- Ba₃Cd₂Sb₄ (#12): r2SCAN+D4+SOC volume 35.0 Å³/atom; vs experiment: volume = 34.31 Å³/atom (120 K, diffraction)
- TiTa₄ (#166): PET-OMAD-S (machine-learned potential) energy of formation 0.02 eV/atom
- LaYSbTe (R3m): r2SCAN+SOC energy of formation -1.63 eV/atom
- Zn₂SeS (#8): r2SCAN+D3(BJ) volume 20.8 Å³/atom
- ZrTiTe4 (P2/m), at 1.5 GPa: HSE06+D3(BJ) (remark: without LO-TO splitting) top optical phonon 290 cm-1
- K₄Na₂AsP (#187): SevenNet-l3i5 (machine-learned potential) bulk modulus 18 GPa
- Ti₂Cr (#63), -1.5% biaxial strain in the (001) plane, other dimensions held: LAK density of states within about 0.2 eV of the Fermi level 1.210 states/eV per atom
- γ-CuTi-type TiAg, +2.4% uniaxial strain along [110], other dimensions held: BEEF-vdW calculated band gap 0.00 eV